DFT results

| Compound | Space group | Case | lab value | Method | Result |
|---|---|---|---|---|---|
| Ba4CaGe2Bi | I4/mcm | - | - | r²SCAN | formation energy -0.81 eV per atom |
| antiperovskite Ni3ZnN | - | - | - | PBEsol | formation energy -0.21 eV per atom |
| KMoTe2 | P-1 | - | - | r2SCAN+rVV10 | mean atomic volume 27.0 Å^3/atom |
| Bi2MgTe4 | C2/m | - | - | HSE06 with spin-orbit coupling | ΔE_g (smallest vertical gap minus band gap, HSE06 with SOC) 0.00 eV; spin–orbit lowering of the HSE06 gap E_g 0.62 eV |
| CuAu-ordered copper indium telluride | P-4m2 | - | CuInTe2 (I-42d): volume = 29.33 Å³/atom (diffraction) | r2SCAN+rVV10 | mean atomic volume 29.8 Å^3/atom |
| Fe6Co3Sn7Ge2 | P6/mmm | - | - | PBEsol | net magnetization 0.00 Bohr magnetons per atom |
| InCr2Ti3N4 | P63/mmc | - | - | r²SCAN | mean atomic volume 10.9 Å^3/atom |
| KPbBiTeO6 | R-3 | - | - | r2SCANh | calculated smallest direct gap 4.01 eV; calculated E_gap with SO coupling 3.88 eV; calculated density 6.59 g/cc; signed distance to the hull of all other phases (positive above) 18 meV per atom |
| PaFeGe | F-43m | - | - | r²SCAN | calculated density 10.39 g/cc; cohesive energy 5.17 eV per atom; N(E_F) 0.51 per eV per atom |
| CdGe3Se4 | R3m | - | - | r2SCAN+rVV10 | mean atomic volume 22.9 Å^3/atom |
| La12W4O25Cl10 | P1 | (110) face | - | r2SCAN+rVV10 | surface energy γ 0.77 J m⁻² |
| Ba12Ni2Bi5Te | Pm | - | - | r2SCAN+rVV10 | B_0 27 GPa |
| ZnGaAlSiN4 | Pc | - | - | HSE06 | net magnetization 0.00 Bohr magnetons per atom |
| RaSnO3 | P63/mmc | - | - | r2SCAN+rVV10 | net magnetization 0.00 Bohr magnetons per atom |
| Ca3SnTe4 | Pm-3m | - | - | r2SCAN+rVV10 | B_0 44 GPa |
| cinnabar-type mercury telluride | - | - | HgTe (zincblende, F-43m): band gap = 0.0 eV (298 K, zero-gap, direct) | HSE06 | calculated smallest direct gap 1.19 eV; calculated E_gap with SO coupling 0.90 eV |
| Li6CdGe3Te2Se4S4 | C2 | - | - | derived from HSE06, and from the study of doping limits (r2SCAN, against HSE06's band edges) | energy span from the hole-doping limit to the electron-doping limit 0.62 eV |
| CoPdSi | F-43m | - | - | PBEsol | mean atomic volume 13.4 Å^3/atom |
| Ca3Mg21Mn4O32 | Cmmm | (110) face | - | r²SCAN | surface energy γ 1.00 J m⁻² |
| Nb5GaGe3 | P63/mcm | - | - | r²SCAN | rigidity modulus 97 GPa; Young's modulus 247 GPa |
| alpha-tin selenide | Pnma | - | band gap = 0.9 eV (Pnma, indirect) | HSE06 | calculated band gap 0.94 eV |
| SiC | Aem2 | - | SiC (phase not stated): formation enthalpy = -65.3 kJ/mol, or -0.338 eV/atom (298 K) | r²SCAN | formation energy -0.12 eV per atom |
| BeThN2 | Pnma | - | - | r²SCAN | r2SCAN high-frequency relative permittivity 7.47 |
| LiTiSi | P63/mmc | - | - | r²SCAN | calculated density 3.11 g/cc; signed distance to the hull of all other phases (positive above) 176 meV per atom; cohesive energy 4.04 eV per atom; N(E_F) 0.44 per eV per atom |
| Be2SnSiAs4 | I-4 | - | - | r2SCAN+rVV10 | rigidity modulus 54 GPa; Young's modulus 130 GPa |
| NaY3N3 | P4/mmm | (001) face | - | r²SCAN | work function 3.12 eV |
| CsTa3Te3 | P63/m | - | - | r2SCAN+rVV10 | calculated density 8.15 g/cc; signed distance to the hull of all other phases (positive above) 81 meV per atom; cohesive energy 5.26 eV per atom; N(E_F) 0.16 per eV per atom |
| Ca2Tl3InN | R3m | - | - | r²SCAN | mean atomic volume 25.0 Å^3/atom |
| aluminum metaborate | P21/c | (001) face | - | r2SCAN+rVV10 | semi-local DFT ionization potential (IP) 9.25 eV; EA (semi-local DFT) 3.27 eV |
| CsNb3O8 | Pmmn | (001) face | - | the study of adsorption in HSE06 (starting from r2SCAN's structures) | adsorption energy E_ads of OH calculated with the HSE06 hybrid functional 2.51 eV |
| CaPd2As2 | Pccn | (032) face | - | r²SCAN | work function 4.05 eV |
| Cd2SF2 | P-3m1 | - | - | r²SCAN | r2SCAN high-frequency relative permittivity 4.85 |